As measured, C6H14F2N2O10Sn2 (P-1) at ambient pressure has a volume of 9.83 Å³/atom (diffraction). We ran r2SCAN+rVV10 on triclinic C6H14F2N2O10Sn2 in P-1 (under an applied pressure of 2 GPa) and found that its volume is 8.7 Å³ per atom.
When orthorhombic Fe3Co4Ni5 in Pmm2 (under biaxial strain of +0.5% in the (001) plane) is calculated with DFT (PBEsol), the volume is 10.6 Å³ per atom.
When trigonal NbW3SSe7 in P3m1 (under an applied pressure of 1.5 GPa) is calculated with rev-vdW-DF2, the volume is 20.0 Å³ per atom.
We ran HSE06 hybrid DFT on MnCo2Ge in Fm-3m (-2% biaxial strain in the (111) plane) and found that its volume is 11.4 Å³ per atom.
When Zr3Se in Cmcm is calculated with r2SCAN meta-GGA, the volume is 20.8 Å³ per atom.
We ran PET-OMat-S+D3(BJ) (machine-learned potential) on C10H6Tl2F4N4 in C2/m (at 4 GPa) and found that its volume is 10.4 Å³ per atom.
We ran r2SCAN meta-GGA on orthorhombic SrRhCoSnSi in Imm2 and found that its volume is 19.5 Å³ per atom.
When C2N2Se3 (Pnma) is measured, the volume is 21.32 Å³/atom (125 K, diffraction). We ran DFT-LDA on orthorhombic C2N2Se3 in Pnma and found that its volume is 19.1 Å³ per atom.
When monoclinic In4NP2As in Pm is calculated with SG4, the volume is 23.0 Å³ per atom.
We ran DFT (PBEsol) on tetragonal Sr2Sc2O5 in P4/mmm (under biaxial strain of -0.75% in the (100) plane) and found that its volume is 14.1 Å³ per atom.
We ran TM on rhombohedral MgCN2 in R-3m (under uniaxial strain of -3% in the [0001] direction) and found that its volume is 10.6 Å³ per atom.
We ran r2SCAN meta-GGA on Sc3N in R-3c (-0.5% biaxial strain in the (10-10) plane) and found that its volume is 18.1 Å³ per atom.
We ran r2SCAN meta-GGA on tetragonal CaYPd4Si2P2 in P4mm (under uniaxial strain of +2% in the [110] direction) and found that its volume is 16.9 Å³ per atom.
When rhombohedral AgCu8 in R-3 is calculated with GFN1-xTB (tight binding), the volume is 14.5 Å³ per atom.
We ran MACE-MPA-0 (machine-learned potential) on monoclinic KH2PO3Se in Cm and found that its volume is 16.1 Å³ per atom.
We ran rMS-RPBEl on tetragonal HfTiGe in P4/nmm and found that its volume is 17.7 Å³ per atom.